Simulation summary

PbSi2Ge3 in C222
functional: PBE
mean atomic volume: 25.1 A^3/atom

CrMoC2 in R-3m, -2% biaxial strain in the (0001) plane
functional: PBE
cell length a: 2.972 Å
cell length c: 14.78 Å
mass per unit volume: 7.576 g/cc
average distance from each atom to its closest neighbor: 2.090 Å
shortest Mo nearest-neighbour distance: 2.161 Å
longest Mo bond length in the first coordination shell: 2.161 Å

PdAu in R-3m, +2.25% (0001) biaxial strain
functional: PBEsol
cell length a: 2.881 Å
cell length c: 13.43 Å
mass per unit volume: 15.66 g/cc
average distance from each atom to its closest neighbor: 2.788 Å
shortest Au nearest-neighbour distance: 2.788 Å
longest Au bond length in the first coordination shell: 2.881 Å

ordered In0.75Ga0.25S, ultrathin sheet, -1% in-plane biaxial strain
functional: PBEsol
mh* (harmonic average over directions): 2.541 m_0
strain energy: 2.191 meV per atom
mean in-plane stress (σxx + σyy)/2 (negative in compression): -0.915 N/m

rock-salt lanthanum nitride in Fm-3m, under +4.5% shear between [110] and [001]
functional: HSEsol
calculated electronic band gap: 0.69 eV

Lu2ScCd9 in P-3m1
functional: PET-MAD-S 1.6 (machine-learned potential)
mean atomic volume: 22.2 A^3/atom

HfO2 in P42/nmc, -3.6% biaxial strain in the (001) plane, other dimensions held
functional: PBEsol
calculated smallest direct gap: 4.627 eV
lab value: unstrained HfO2 (phase not stated): smallest direct gap 5.9 eV

KCr3O8 in C2/m, +2% uniaxial strain along [001]
functional: PBE
net spin moment: 0.25 Bohr magnetons per atom

Au3Se2 in P4mm
functional: PET-OMat-S (machine-learned potential)
mean atomic volume: 22.1 A^3/atom

Pb2ZrGeO6 in I4mm, Amm2 configuration, 100% heteroatomic pairs
functional: vdW-DF-cx
electron band mass: 0.28 m_0

Cs2PdF6 in Fm-3m
functional: r²SCAN
heat of formation: -2.37 eV/atom

hexagonal cadmium telluride in P6_3mc, uniaxially strained by +1% along [1-100]
functional: PBE
calculated smallest direct gap: 0.786 eV
lab value: CdTe (P63mc): band gap 1.47 eV (film, UV-Vis absorption)

PdAu2Sn in Fm-3m
functional: LDA
D(E) averaged from about 0.2 eV below to about 0.2 eV above EF: 0.498 states/eV per atom
avg. Fermi velocity vF: 7.034 10⁵ m/s

SnZnS2 in Pm
functional: HSE03
remark: doubtful: the step to a band edge, which was taken from another method's bands, may not hold here
calculated electronic band gap: 0.21 eV

FeIrNi2 in Pmm2
functional: PBE
net spin moment: 1.05 Bohr magnetons per atom

silver in Im-3m
functional: PBE
mean atomic volume: 18.0 A^3/atom
lab value: Ag (Fm-3m): volume 17.06 Å³/atom (diffraction)